DFT results

crystal, space group, case, theory, remark, result, experimental value
TaW3S3Se5, P3m1, -, GFN1-xTB (tight binding), -, V/N 17.9 A^3/atom, -
Ca₂TeF₂, "P3̄m1, #164", "-1.5% (112̄0) biaxial strain, out-of-plane dimension fixed", r²SCAN, -, strain energy 4.163 meV/atom; mean biaxial stress (tension positive) -2.210 GPa, -
Mg₃La₃Pt₂Zn, "P6̄2m, #189", -, SCAN, doubtful: it includes the strain energy of another functional's geometry, formation energy from the elements -0.83 eV atom⁻¹, -
LiNbO3, R-3c, on the lattice of LiUO3, PBEsol+U, -, computed min. direct gap 1.667 eV, unstrained LiNbO3 (R3c): smallest direct gap 4.12 eV (optical absorption)
In₂Al₂P₃Sb, "R3m, #160", -1% (112̄0) biaxial strain, r²SCAN, -, out-of-plane strain normal to (112̄0) 0.693 %, -
Mg3TeSe2, Immm, +1% biaxial strain in the (010) plane, HSE, -, longest Se–neighbour distance in the first coordination sphere 2.833 Å; out-of-plane strain normal to (010) -0.590 %, -
TaIr₃, "R3̄m, #166", -, r²SCAN+D3(BJ), -, V/N 14.7 A^3/atom, TaIr3 (Pm-3m): volume 14.67 Å³/atom (diffraction)
Pd3Ag2, P4/mmm, +1% biaxial strain in the (001) plane, HSEsol, -, V/N 15.4 A^3/atom, -
Ga₂BPAs₂, "Imm2, #44", -, r²SCAN+D3(BJ), -, electron effective mass m* 0.31 m0, -
Mg2GeTe4, I-42m, on the lattice of Mg2SiTe4, GGA-PBEsol, -, G_VRH 7.47 GPa; E_VRH 20.23 GPa; elastic constant C11 38.30 GPa; elastic constant C12 13.67 GPa; elastic constant C13 21.38 GPa, -
Li₂HgSiSeTe₃, "P1, #1", -, PET-OMAD-S (machine-learned potential), without LO-TO splitting, top zone-centre optical mode 428 1/cm, -
KNdO₂, "R3̄m, #166", -, MS-PBEl, -, net spin moment 0.75 μ_B/atom, -
V₄MnRu, "P4/mmm, #123", applied [100]–[001] shear of +1.5%, r²SCAN, -, average distance from each atom to its closest neighbor 2.522 Å; shortest Ru–X distance (X in the first shell) 2.565 Å; longest Ru–neighbour distance in the first coordination sphere 2.585 Å, -
C₂H₃AuClN, "P2₁/m, #11", under 1.5 GPa, rVV10, -, minimum optical phonon frequency ω_min at the Γ point (imaginary modes negative) 27.01 1/cm, -
Lu₃AlTe₆, "R3̄, #148", -, GGA-PBEsol, -, formation energy from the elements -1.02 eV atom⁻¹, -
Li₂AgAuP₄, "P1, #1", -, PET-MAD-S 1.6 (machine-learned potential), -, formation energy from the elements -0.34 eV atom⁻¹, -